Task: estimate the PET-OMat-S (machine-learned potential) result for GeSnPCl [R3m] (remark: doubtful: it relaxed to a cell whose proportions differ from the given one's by over 8%).
Answer: mean atomic volume 26 Å3/atom

Task: estimate the MACE-MPA-0+D3(BJ) (machine-learned potential) result for ordered Ba0.5Sr0.5PtO3 [P-6m2].
Answer: single-crystal elastic constant C11 130.3 GPa, single-crystal elastic constant C12 59.04 GPa, single-crystal elastic constant C13 32.61 GPa, single-crystal elastic constant C33 188.2 GPa and single-crystal elastic constant C44 -28.85 GPa

Q: What does PBE+U give for CrAg2SiO5 [P4/nmm]?
A: The mean atomic volume is 13 Å3/atom.

In experiments on LiCl (Fm-3m), the volume is 17.00 Å³/atom (diffraction).
Q: What does GGA-PBEsol give for wurtzite lithium chloride?
A: The mean atomic volume is 20 Å3/atom.

Task: estimate the r²SCAN result for ordered Ta0.5Nb0.5PO5 [Pm].
Answer: reciprocal of the direction-averaged inverse hole effective mass 2.697 m₀

Q: What does GGA-PBE give for Zn5MgP [P4/mmm] (in the MgPd5P lattice)?
A: The density of states within about 0.2 eV of the Fermi energy is 0.291 states/eV per atom.

Task: estimate the SevenNet-0 (machine-learned potential) result for FeSrNO2 [P4/mmm] (-2% (001) biaxial strain).
Answer: mean atomic volume 12 Å3/atom

Q: What does GGA-PBEsol give for Sn3Ge3Si2 [P3m1] (+1% biaxial strain in the (11-20) plane, other dimensions held)?
A: The average nearest-neighbor distance is 2.545 angstrom, the smallest first-neighbour distance of silicon is 2.389 angstrom and the first-shell Si bond distance (max.) is 2.598 angstrom.

Q: What does r²SCAN give for AgCu3Cl4 [P-43m]?
A: The electron effective mass m* is 0.27 m₀.

Task: estimate the GGA-PBEsol result for Nb2VN3 [C2/m] (+2% biaxial strain in the (001) plane).
Answer: density of states within about 0.4 eV of the Fermi energy 0.311 states/eV per atom, strain energy E_s 15.51 meV per atom and mean in-plane stress (negative in compression) 12.45 GPa

In experiments on MoWS4 (alloy, P63/mmc) at ambient pressure, the band gap is 1.4 eV (photoluminescence at ambient conditions).
Q: What does DFT-LDA give for MoWS4 [P-6m2] (at 1 GPa)?
A: The computed energy gap is 0.7 eV.

Task: estimate the HSE result for ordered In0.5Al0.5As0.5P0.5 [Pmm2] (in the InGaAsP lattice).
Answer: computed energy gap 1.8 eV